compound, space group, case, functional, computed band gap E_g [eV], experimental value
NaYSe2, R-3m, -, revPBE, 2.01, -
LuPO3, R-3c, -, PBEsol, 0.00, -
4H-ZnS, -, -, HSE06@PBE, 3.45, band gap = 3.85 eV (4H)
tetragonal ordered In0.5Al0.5P, P-4m2, (100)-plane biaxial strain: +0.8%, PBE, 1.57, "In0.5Al0.5P (alloy, F-43m): smallest direct gap = 2.61 eV (film, 6e+17 carriers per cm³, p-type cladding layer in laser structure, photoreflectance)"
PtK2, Fm-3m, -, PBEsol, 1.39, -
rhombohedral ordered GeS0.5Te0.5, R3m, (0001)-plane biaxial strain: -0.75%, LDA, 0.40, -
beta-cristobalite SiO2, I-42d, -, HSE06@PBE, 7.72, SiO2 (phase not stated): band gap = 9.0 eV (indirect)
cubic Mo3Ag, Pm-3m, -, PBE, 0.00, -
cubic ordered Cs0.25K0.75Cl, Pm-3m, -, r2SCAN, 5.22, -
NaTl-type LiGa, -, (001)-plane biaxial strain: -3%, vdW-DF2, 0.00, -
zinc-blende InP, F-43m, -, GW (G0W0 from PBE), 1.10, band gap = 1.35 eV (300 K)
MgZnSe2, P3m1, -1.5% biaxial strain in the (0001) plane, revTPSS, 1.91, -
BeZnS2, P-4m2, +0.5% uniaxial strain along [100], r2SCAN, 3.53, -
rhombohedral Sr2PI, R-3m, -, BLYP+D3(BJ), 1.75, -
InGaN2, R3m, -, GW (G0W0 from PBEsol), 0.87, "In0.5Ga0.5N (alloy, wurtzite, P63mc): band gap = 1.75 eV (film, 295 K, optical absorption)"
berndtite (SnS2), P-3m1, uniaxial strain ε = -0.75% along [1-100], r2SCAN+D3(BJ), 1.50, "unstrained SnS2 (hexagonal, P-3m1): band gap = 2.3 eV"